Computed values

cubic KSrIrH₆ (F4̄3m) by DFT-r2SCAN => formation energy from the elements -0.6 eV atom⁻¹
monoclinic KYGeS₄ (P2₁) by DFT-HSE06 => theoretical smallest direct gap 3.54 eV; vs measured: band gap = 3.15 eV
Ca2CuH6 (I4/mmm) by DFT-r2SCAN => calculated density 2.94 g/cm^3, cohesive energy per atom 2.88 eV atom⁻¹, D(E_F) 0.103 per eV per atom
LuRh3B2 (P6/mmm) by derived from r²SCAN and from Eliashberg theory (on PBEsol's linear response) => thermodynamic critical magnetic field at 0 K 37 mT
CoNiBeSi2 (P3m1) by DFT-PBEsol => phonon-limited electrical resistivity at 300 K in the lowest-resistivity direction 6.32 μΩ·cm, maximum-to-minimum directional resistivity ratio 1.54, electron-phonon resistivity at 77 K in the Ziman approximation 0.49 μΩ·cm, temperature coefficient of the phonon-limited resistivity at 300 K 0.438 % per K, Drude relaxation time at 300 K 28.4 fs, DFT-PBEsol intraband plasma frequency 4.91 eV
tetragonal Tl₃FeI₂F₄ (P4/mmm) by r²SCAN, averaged at 300 K => ⟨m_h*⟩ 0.76 m₀
LaMg2Si2 (P4/mmm) by DFT-r2SCAN => ρ_ph(300 K) along the best-conducting direction (r2SCAN) 17.42 μΩ·cm, resistivity ratio of the least conductive to the most conductive direction at the r2SCAN level 2.05, ρ_ph(77 K) from Ziman's formula with r2SCAN 2.69 μΩ·cm, phonon-limited (1/ρ)(dρ/dT) at T = 300 K from r2SCAN 0.38 % per K, r2SCAN Drude scattering time τ at 300 K 15.6 fs, Drude plasma frequency calculated with r2SCAN 3.86 eV
HfTaN2 (P63/mmc) by DFT-r2SCAN => calculated density 14.56 g/cm^3, energy above the lowest-energy combination of other phases 171 meV per atom, cohesive energy per atom 7.44 eV atom⁻¹, D(E_F) 0.45 per eV per atom
triclinic PbSn(BF₄)F₃ (P1) by DFT-HSE06 => theoretical bandgap energy 5.6 eV
orthorhombic CdSbS₂Cl (Pnma) by DFT-HSE06 => theoretical smallest direct gap 2.45 eV, theoretical energy gap including spin-orbit interaction 2.33 eV, calculated density 4.59 g/cm^3, energy above the lowest-energy combination of other phases 6 meV per atom
ThNi2Be2C (I4/mmm) by DFT-r2SCAN => cell volume per atom 13 Å³ per atom
BaLaPt2 (P21/m) by linear response in r²SCAN => electron-phonon coupling constant λ (r2SCAN) 0.30
orthorhombic Cs₂Cu₅Se₄ (Cmcm) by r²SCAN+rVV10 => calculated density 5.98 g/cm^3, energy above the lowest-energy combination of other phases 17 meV per atom, cohesive energy per atom 3.59 eV atom⁻¹, D(E_F) 0.39 per eV per atom
rhombohedral SrCaNF (R3m) by DFT-r2SCAN => hydrostatic piezoelectric coefficient d_h 4.1 pC/N, lowest eigenvalue of the piezoelectric strain tensor d_3jk (field along polar axis 3) -1.2 pC/N, largest shear piezoelectric strain constant 22.9 pC/N, max. thickness-shear k² 6.8 %
MgSn2F6 (Fm-3m) by r²SCAN+rVV10 => cell volume per atom 13 Å³ per atom
SrUO4 (R-3m), temperature: 300 by DFT-r2SCAN => phonon mean free path at which the normalized cumulative κ_L reaches 0.5 (BTE with r2SCAN, T = 300 K) 20.9 nm
TlGaO2 (R32) by DFT-HSE06 => theoretical smallest direct gap 3.50 eV
tetragonal Ti₂Ir₂ZnSn₂ (P4̄m2) by an independent-particle absorption spectrum (r²SCAN, shifted to HSE06's gap) => ε_∞ (IPA) 20.37, zero-frequency birefringence at the independent-particle level 0.124, static refractive index in the independent-particle approximation 4.51, polarization anisotropy of the absorption onset 0.09 eV, theoretical absorption onset offset E_onset − E_g 0.87 eV
H3IO3·H2O (P21) by r²SCAN+D4 => calculated density 2.73 g/cm^3, energy above the lowest-energy combination of other phases 75 meV per atom
rhombohedral RhBO₃ (R3̄c) by DD-r²SCANH with spin-orbit coupling => theoretical bandgap energy 3.1 eV
cubic Li₁₆Sr₆AgSi₆ (Fm3̄m) by DFT-r2SCAN => theoretical bandgap energy 0.0 eV
Ge2SiH (P-1) by r²SCAN+rVV10 => CBM effective mass 0.29 m₀
tetragonal ZrSiTe (I4/mmm) by r²SCAN+rVV10 => formation energy from the elements -0.8 eV atom⁻¹
orthorhombic CsCuO (Cmcm) by an optimally tuned hybrid with spin-orbit coupling => theoretical bandgap energy 3.0 eV